## cubic TiS2 in Fd-3m, NSP calculation
r2SCAN+rVV10 results
atomic volume: 19.3 Å³ per atom
experiment: TiS2 (C2/m): volume 39.12 Å³/atom (diffraction)